First-principles data

r²SCAN+U+rVV10 run on MnW₄I₁₄ in Cm finished: maximum local moment m_max = 4.42 Bohr magnetons, magnetisation μ_0M = 0.00 T
r²SCAN run on Li₃MnGaO₄ in P4̄2c finished: maximum local moment m_max = 4.07 Bohr magnetons, magnetisation μ_0M = 0.00 T, energy of the lowest non-ferromagnetic order relative to the ferromagnetic state = -5.1 meV per magnetic atom
r²SCAN run on Cu₂MgTiO₄ in C2/m finished: enthalpy of formation = -2.19 eV/atom
HSE06 run on Cu2HgI4 in I-4 finished: calculated minimum direct energy gap = 1.71 eV [experiment: Cu2HgI4 (I-42m): band gap = 1.96 eV (film, optical measurement)]
r²SCAN run on NaTaN₂ in R3̄m finished: ρ_calc = 8.10 g/cc, energy above the convex hull of competing phases = -166 meV per atom, cohesive energy of the solid = 5.77 eV/atom
r²SCAN+U+rVV10 run on MgTiSeCl₃ in P3m1 finished: ρ_calc = 3.14 g/cc, energy above the convex hull of competing phases = 33 meV per atom
HSEsol run on Cs₂PbSnI₆ in Fm3̄m finished: net magnetization = 0.00 Bohr magnetons per atom
r²SCAN+U+rVV10 run on VCl₃ in P1̄ finished: V/N = 23.1 Å3/atom [experiment: VCl3 (R-3): volume = 22.62 Å³/atom (diffraction)]
r²SCAN+U run on CaCoSi₂O₆ pyroxene finished: ρ_calc = 3.75 g/cc, energy above the convex hull of competing phases = -10 meV per atom
r²SCAN+U+rVV10 run on KMnO₂ in C2/m finished: calculated minimum direct energy gap = 2.14 eV
r²SCAN run on HfFe₆Ga₆ in C2/m finished: ρ_calc = 8.62 g/cc, energy above the convex hull of competing phases = 16 meV per atom, cohesive energy of the solid = 4.18 eV/atom, density of states at the Fermi level = 0.41 per eV per atom
r²SCAN run on NiBeSi in Pnma finished: enthalpy of formation = -0.29 eV/atom
the RPA on formation and cohesion (on PBEsol's orbitals) run on Ni2ZnAl in P4/mmm finished: RPA energy of formation ΔE_f = -0.44 eV/atom
PET-OMat, Reuss's bound at 300 K (on a structure that the potential relaxed and DFT didn't) run on Li₂CoSiO₄ in Pc finished: Reuss-averaged bulk modulus B_R at 300 K (ML potential) = 78 GPa
HSE06 run on Ca₂AuSb in Fm3̄m finished: calculated bandgap = 0.36 eV
r²SCAN+rVV10 run on Rb₂ZnSiS₄ in I4̄2m finished: net magnetization = 0.00 Bohr magnetons per atom
r²SCAN run on CaRe₂O₆ in P2₁/c finished: net magnetization = 0.00 Bohr magnetons per atom
r²SCAN run on Zr₂Nb₇Cu in R3̄m finished: ρ_calc = 8.13 g/cc, energy above the convex hull of competing phases = 88 meV per atom, cohesive energy of the solid = 5.98 eV/atom, density of states at the Fermi level = 1.31 per eV per atom
r²SCAN run on Pb₃W₂Tc₂O₁₃ in P1 finished: maximum local moment m_max = 1.50 Bohr magnetons, magnetisation μ_0M = 0.00 T, energy of the lowest non-ferromagnetic order relative to the ferromagnetic state = -46 meV per magnetic atom
r²SCAN+U run on Fe₃O₄ in Pm finished: maximum local moment m_max = 3.93 Bohr magnetons, magnetisation μ_0M = 0.00 T, energy of the lowest non-ferromagnetic order relative to the ferromagnetic state = -140 meV per magnetic atom [experiment: Fe3O4 (Fd-3m): ordered moment = 3.82 μB (for Fe, A site, polarized neutron diffraction); Fe3O4 (spinel, Fd-3m): saturation magnetisation = 0.592 T (single crystal, 298 K)]
r²SCAN run on RbTaB₂O₆ in Cmcm finished: enthalpy of formation = -2.71 eV/atom
r²SCAN+rVV10 run on CsHgAsS₄ in I4̄ finished: ρ_calc = 4.36 g/cc, energy above the convex hull of competing phases = 62 meV per atom, cohesive energy of the solid = 2.88 eV/atom
r²SCAN run on K₂CdO₂ in Pbcn finished: ρ_calc = 3.88 g/cc, energy above the convex hull of competing phases = -22 meV per atom, cohesive energy of the solid = 2.99 eV/atom
GGA-PBE run on Li₂CaOsN₄ in I4̄2m finished: calculated bandgap = 1.26 eV
r²SCAN+U run on olivine CoPO₄ finished: net magnetization = 0.00 Bohr magnetons per atom
r²SCAN run on Y₄Ga₃ in P4/mmm finished: net magnetization = 0.00 Bohr magnetons per atom
HSE06 run on β-KBiS₂ finished: calculated bandgap = 2.11 eV [experiment: band gap = 1.55 eV (powder, diffuse reflectance)]
r²SCAN+rVV10 run on RbZr₂S₄ in P2₁/m, no spin finished: ρ_calc = 3.53 g/cc, cohesive energy of the solid = 5.44 eV/atom, density of states at the Fermi level = 0.362 per eV per atom
HSE06 run on brucite-type Ca(OH)₂ finished: net magnetization = 0.00 Bohr magnetons per atom
r²SCAN run on MgBeSi in Pnma, no spin finished: bulk modulus B = 84 GPa
GGA-PBE run on Eu6O5Br4 in P-4m2 finished: net magnetization = 2.66 Bohr magnetons per atom
GGA-PBE run on CrOF in Pmn21 finished: maximum local moment m_max = 2.21 Bohr magnetons, magnetisation μ_0M = 0.00 T, energy of the lowest non-ferromagnetic order relative to the ferromagnetic state = -25 meV per magnetic atom